CrB4 (space group Immm) by PET-OMat-S (machine-learned potential) (remark: without LO-TO splitting) → highest zone-center phonon 910 cm-1
ordered Ge0.625Si0.375 (space group Amm2) by GFN1-xTB (tight binding) (remark: without LO-TO splitting) → highest zone-center phonon 404 cm-1
Sr2BaAl (space group P4mm) by HISS (remark: without LO-TO splitting) → highest zone-center phonon 169 cm-1
BaSeSO6 (space group R3), -0.8% biaxial strain in the (0001) plane by rVV10 (remark: without LO-TO splitting) → highest zone-center phonon 1167 cm-1
zinc-blende BAs by PET-OMat-S (machine-learned potential) (remark: without LO-TO splitting) → highest zone-center phonon 688 cm-1 [observed: highest zone-centre phonon = 698 cm⁻¹ (zinc blende, single crystal, 294 K, Raman spectroscopy)]
Mg2SnSe4 (space group I-42m) by DFT-PBEsol (remark: without LO-TO splitting) → highest zone-center phonon 276 cm-1
In3Al2N4Sb (space group R3m) by DFT (r2SCAN) (remark: without LO-TO splitting) → highest zone-center phonon 766 cm-1
Li2PbGeS3Se (space group Cm), +1% biaxial strain in the (010) plane by DFT (r2SCAN) (remark: without LO-TO splitting) → highest zone-center phonon 386 cm-1
Sc2O2Se (space group P-3m1), -2% uniaxial strain along [0001] by DFT (r2SCAN) (remark: without LO-TO splitting) → highest zone-center phonon 520 cm-1
ScGe2 (space group Cmcm), +3.6% uniaxial strain along [001], other dimensions held by DFT-PBEsol (remark: without LO-TO splitting) → highest zone-center phonon 260 cm-1
BeCuSn2As4 (space group I-42m) by DFT-PBEsol (remark: without LO-TO splitting) → highest zone-center phonon 499 cm-1
ordered Sc0.5In0.5N (space group Pmmn) by DFT (r2SCAN) (remark: without LO-TO splitting) → highest zone-center phonon 583 cm-1